trigonal Si$_3$Ge$_2$Sn (P3m1), (0001)-plane biaxial strain: +1%, cell clamped out of plane by DFT (LDA) (remark: without LO-TO splitting) => highest zone-center phonon frequency 467 cm⁻¹
monoclinic indium gallium aluminum oxide InGa$_2$AlO$_6$ (Cm) by MACE-MPA-0 (machine-learned potential) (remark: without LO-TO splitting) => highest zone-center phonon frequency 693 cm⁻¹
rhombohedral Hg$_5$S$_2$Se$_2$Te (R3m) by Stillinger-Weber (force field) (remark: without LO-TO splitting) => highest zone-center phonon frequency 334 cm⁻¹
wurtzite InSb (P6$_3$mc), (11$\bar{2}$0)-plane biaxial strain: +3%, cell clamped out of plane by DFT (LDA) (remark: without LO-TO splitting) => highest zone-center phonon frequency 170 cm⁻¹ [expt.: unstrained InSb (F-43m): highest zone-centre phonon = 184.8 cm⁻¹]